Simulation summary

Cd₂S₂TeZn in I-4m2, No. 119
functional: DFT (PBEsol)
remark: without LO-TO splitting
highest Γ-point phonon frequency: 278 cm-1

GaGeInN₄Zn in Pm, No. 6
functional: DFT (PBEsol)
remark: without LO-TO splitting
highest Γ-point phonon frequency: 722 cm-1

rhombohedral Sb2Te3 in R-3m, -1.6% uniaxial strain along [1-100]
functional: DFT-LDA
remark: without LO-TO splitting
highest Γ-point phonon frequency: 169 cm-1
experiment: unstrained Sb2Te3 (R-3m): highest zone-centre phonon 166.4 cm⁻¹ (Raman)

NiAs-type AlP in P63/mmc, at 2 GPa
functional: GFN1-xTB (tight binding)
remark: without LO-TO splitting
highest Γ-point phonon frequency: 279 cm-1

F₃O₃Rb₃W in R3, No. 146
functional: r2SCAN meta-GGA
remark: without LO-TO splitting
highest Γ-point phonon frequency: 919 cm-1

Zr3N4 in Fd-3m
functional: DFT (PBEsol)
remark: without LO-TO splitting
highest Γ-point phonon frequency: 776 cm-1

Ni₃O₆Pt in R3, No. 146, (0001) plane strained biaxially by +3%, remaining dimensions unchanged
functional: r2SCAN meta-GGA
remark: without LO-TO splitting
highest Γ-point phonon frequency: 589 cm-1

AgAl₂MgPt₂Zr₃ in Amm2, No. 38
functional: PET-OMat-S (machine-learned potential)
remark: without LO-TO splitting
highest Γ-point phonon frequency: 310 cm-1

Sr2ZnS2F2 in P-4m2
functional: r2SCAN meta-GGA
remark: without LO-TO splitting
highest Γ-point phonon frequency: 348 cm-1

La₂MgO₆Zr in R-3, No. 148, in the unit cell of MgLa₂TiO₆
functional: DFT (PBEsol)
remark: without LO-TO splitting
highest Γ-point phonon frequency: 776 cm-1

Y3Hg2Ga in P4/mmm, on the lattice of Y3Au2Ga
functional: DFT (PBEsol)
remark: without LO-TO splitting
highest Γ-point phonon frequency: 172 cm-1

Cu₂MgPd₃ in P-3m1, No. 164
functional: EAM (force field)
remark: doubtful: it relaxed to a cell whose proportions differ from the given one's by over 8%; without LO-TO splitting
highest Γ-point phonon frequency: 255 cm-1

ZrTi3B2S2 in P3m1
functional: DFT (PBEsol)
remark: without LO-TO splitting
highest Γ-point phonon frequency: 594 cm-1

TiZrCrMo3 in R3m
functional: r2SCAN meta-GGA
remark: without LO-TO splitting
highest Γ-point phonon frequency: 347 cm-1

GaHg₃Sr in I4mm, No. 107, uniaxially strained by -0.75% along [100]
functional: r2SCAN meta-GGA
remark: without LO-TO splitting
highest Γ-point phonon frequency: 173 cm-1

ordered PbS₀.₄Se₀.₄Te₀.₂ in R3m, No. 160, uniaxially strained by -1% along [0001]
functional: HSE06 hybrid DFT
remark: without LO-TO splitting
highest Γ-point phonon frequency: 223 cm-1

Ag₂GeHgS₄ in I-4, No. 82
functional: r2SCAN meta-GGA
remark: without LO-TO splitting
highest Γ-point phonon frequency: 361 cm-1

germanium disulphide in P2₁/c, No. 14, in the unit cell of SiS₂
functional: rVV10
remark: without LO-TO splitting
highest Γ-point phonon frequency: 405 cm-1

C₂GaGeMo₄ in P-6m2, No. 187
functional: DFT (PBEsol)
remark: without LO-TO splitting
highest Γ-point phonon frequency: 616 cm-1

ordered SnS₀.₂Te₀.₈ in R-3m, No. 166
functional: r2SCAN meta-GGA
remark: without LO-TO splitting
highest Γ-point phonon frequency: 182 cm-1

indium trichloride in R-3, No. 148, at 3 GPa
functional: rVV10
remark: without LO-TO splitting
highest Γ-point phonon frequency: 289 cm-1

AuBiOSe in P4/nmm, No. 129, in the unit cell of AgBiOSe
functional: MACE-MPA-0+D3(BJ) (machine-learned potential)
remark: without LO-TO splitting
highest Γ-point phonon frequency: 393 cm-1

VIr2Zn in P4/mmm
functional: HSE06 hybrid DFT
remark: without LO-TO splitting
highest Γ-point phonon frequency: 305 cm-1

BaLi₂Te₂ in P-3m1, No. 164
functional: PET-OMat-S+D3(BJ) (machine-learned potential)
remark: without LO-TO splitting
highest Γ-point phonon frequency: 329 cm-1